Calculated properties

[r²SCAN+rVV10] Tb6CoTe2 (space group Pmc21), (010) surface, ending in Tb over Te: directionally averaged tensile surface stress = 0.1 N/m
[r²SCAN with HSE06 band edges] SrCu2O4 (space group I41/a), strontium interstitial, in equilibrium with the competing phases the host would decompose into (remark: further charges may be stable): charge-state +2 formation energy (E_F at the VB maximum) = 2.57 eV, charge-state +1 formation energy (E_F at the VB maximum) = 3.26 eV, charge-state 0 formation energy (E_F at the VB maximum) = 5.00 eV
[r²SCAN with HSE06 band edges] ZrO2 (space group P42/nmc), Co on Zr's site, in the growth that favours it most (remark: further charges may be stable): charge-state -3 formation energy (E_F at the VB maximum) = 12.38 eV
[r2SCAN] FeSi-type RuSi(1 1 1) surface (space group P213), terminated by a half layer of Ru, with Si beneath: work function φ = 4.80 eV
[r²SCAN+rVV10 with HSE06 band edges] Mg2Cd3Se5 (space group I-4m2), selenium on the cadmium site, under growth conditions most conducive to the defect, on the 2a site at (0, 0, 0) (remark: further charges may be stable): charge-state +2 formation energy (E_F at the VB maximum) = 0.80 eV, charge-state +1 formation energy (E_F at the VB maximum) = 1.06 eV, charge-state 0 formation energy (E_F at the VB maximum) = 1.70 eV, charge-state -1 formation energy (E_F at the VB maximum) = 3.58 eV, charge-state -2 formation energy (E_F at the VB maximum) = 5.42 eV
[r²SCAN with HSE06 band edges] LaCuOSe (space group P4/nmm), N on O's site, in the growth that favours it most: midgap formation energy = 1.62 eV
[r2SCAN] LaMgZn2 (space group Fm-3m), (111) surface, ending in Zn over La: work function φ = 3.85 eV
[r2SCAN] Mo3SSe3 (space group R-3), random alloy: E_f = -0.65 eV per atom
[r²SCAN+rVV10] AgMg2InSe4 (space group Cm), (110) surface, ending in Se over Mg, from the bulk band edges: electron affinity (EA) = 4.45 eV
[r²SCAN with HSE06 band edges] Ca2Ti3O8 (space group C2/m), interstitial Ti, in the growth that favours it most (remark: further charges may be stable): charge-state +4 formation energy (E_F at the VB maximum) = -12.55 eV, charge-state +3 formation energy (E_F at the VB maximum) = -9.13 eV
[HSE06] Na3As-type Li3P(10-10) surface, terminated by a half layer of Li, with Li2P beneath, from the bulk band edges: electron affinity (EA) = 1.98 eV
[r2SCAN] alpha-quartz SiO2, defect pair of an interstitial copper atom and a carbon-for-oxygen substitution: binding energy of the complex (C_{O} (q = +1) + Cu_{i} (q = +1) → (C_{O}–Cu_{i}) (q = +2), > 0 is attractive) = 0.80 eV, binding energy of the complex (C_{O} (q = 0) + Cu_{i} (q = +1) → (C_{O}–Cu_{i}) (q = +1), > 0 is attractive) = 1.17 eV, binding energy of the complex (C_{O} (q = -1) + Cu_{i} (q = +1) → (C_{O}–Cu_{i}) (q = 0), > 0 is attractive) = 3.09 eV, binding energy of the complex (C_{O} (q = -2) + Cu_{i} (q = +1) → (C_{O}–Cu_{i}) (q = -1), > 0 is attractive) = 3.40 eV
[r2SCAN] Mg3Ta6O11(01-11) surface (space group P-3m1), terminated by a half layer of Mg, with Ta beneath, from the bulk band edges: ionisation energy = 2.59 eV
[r2SCAN] CsHSi2O5(0 1 1) surface (space group Pnma), terminated by a half layer of H, with O beneath: specific surface energy = 0.34 J/m²
[r²SCAN+rVV10 with HSE06 band edges] BiScS3 (space group P21/m), nitrogen-for-sulfur substitution, 2e position (0.52, 0.25, 0.36), grown under conditions most conducive to this defect: midgap formation energy = 2.05 eV
[HSE06] Ba2Nb2O7 (space group Cmc21), barium vacancy, 4a site at (0, 0.05, 0): (2+/1+) thermodynamic transition level above the valence band edge = 0.79 eV, (2+/1+) thermodynamic transition level below the conduction band edge = 3.46 eV, (1+/0) thermodynamic transition level above the valence band edge = 1.10 eV, (1+/0) thermodynamic transition level below the conduction band edge = 3.16 eV, (0/2-) thermodynamic transition level above the valence band edge = 1.21 eV, (0/2-) thermodynamic transition level below the conduction band edge = 3.05 eV
[r2SCAN] DyMgIn (space group P-62m), (11-21) surface, ending in MgIn over Dy and, on the other side, ending in 2 In over 2 Dy: mean specific surface energy = 1.11 J/m², mean surface stress (f_xx + f_yy)/2 (tension positive) = 0.7 N/m
[r2SCAN] CdBeS2(0 1 0) surface (space group Pmc21), Cd-terminated, with S beneath: directionally averaged tensile surface stress = 0.1 N/m
[r2SCAN] InGa3O6(0 1 0) surface (space group P-1), O-terminated, with InGaO3 beneath, from the bulk band edges: ionisation energy = 6.94 eV
[r2SCAN] Ti5CN4 (space group R-3m), (10-11) surface, ending in N over Ti and N: work function φ = 4.41 eV
[HSE06] 2H-SnS2 (space group P-3m1), (0001) surface, ending in S over Sn, from the bulk band edges: ionisation energy = 7.32 eV [measured: SnS2 (P-3m1): ionisation energy 6.54 eV]
[r2SCAN] BaGdCo2O5(1 0 0) surface (space group P4/mmm), BaGdO2-terminated, with Co2O3 beneath: work function φ = 2.27 eV
[r²SCAN+rVV10 with HSE06 band edges] Al2TeSe2 (space group I41md), F on Te's site, in the growth that favours it most: charge-state +1 formation energy (E_F at the VB maximum) = 0.65 eV, charge-state 0 formation energy (E_F at the VB maximum) = 2.19 eV, charge-state -1 formation energy (E_F at the VB maximum) = 4.13 eV, charge-state -2 formation energy (E_F at the VB maximum) = 7.29 eV, charge-state -3 formation energy (E_F at the VB maximum) = 9.88 eV
[r2SCAN] rutile GeO2 (space group P42/mnm), diffusion of interstitial antimony, +3 charge state: migration barrier for 3D percolation = 2.68 eV
[r²SCAN+rVV10] Ca3MgNi2(1 0 0) surface (space group C2/m), Ca-terminated, with Ca and Ca beneath: work function φ = 2.93 eV
[r2SCAN] GaAl3O6 (space group R-3), neutral Al vacancy, site 6c at 0 0 0.43, Al-rich: unrelaxed E_form = 14.27 eV, net moment change = 3 μ_B
[r²SCAN with HSE06 band edges] Sc2Se3 (space group C2/m), scandium interstitial, in the growth regime where the defect forms most readily (remark: further charges may be stable): midgap formation energy = -1.39 eV
[r²SCAN+U] FeGaO3 (space group R-3c), random alloy: mean Fe–O NN distance = 2.03 Å, mean Ga–O NN distance = 2.01 Å
[r2SCAN] AgPO3 (space group P21/c): volume = 13.2 Å³/atom [measured: volume 13.24 Å³/atom (293 K, diffraction)]
[r²SCAN with HSE06 band edges] SrMgSi (space group Pnma), vanadium-for-magnesium substitution, in the growth regime where the defect forms most readily: charge-state +3 formation energy (E_F at the VB maximum) = 2.07 eV, charge-state +2 formation energy (E_F at the VB maximum) = 1.58 eV, charge-state +1 formation energy (E_F at the VB maximum) = 1.26 eV, charge-state 0 formation energy (E_F at the VB maximum) = 1.33 eV, charge-state -1 formation energy (E_F at the VB maximum) = 1.77 eV, charge-state -2 formation energy (E_F at the VB maximum) = 2.47 eV
[r²SCAN+U] CaMo2O4(1 0 0) surface (space group Fd-3m), terminated by a half layer of Mo, with 2 O beneath: position of filled surface states above the valence band edge = 0.31 eV, empty surface state depth below E_C = 1.44 eV, directionally averaged tensile surface stress = 1.1 N/m
[r²SCAN+rVV10 with HSE06 band edges] PdGeO4 (space group C2/m), oxygen interstitial: ZPL (e⁻ capture at q = +1) = 1.97 eV, relaxation energy for electron capture in charge state +1 = 0.77 eV, average phonon energy for electron capture in charge state +1 = 56 meV, HR factor S, lower limit (e⁻ capture, charge state +1) = 13.8, classical electron capture barrier ΔE_b (initial charge +1) = 0.47 eV, photoluminescence peak energy for radiative recombination of a conduction-band electron with the defect in charge state +1 = 1.20 eV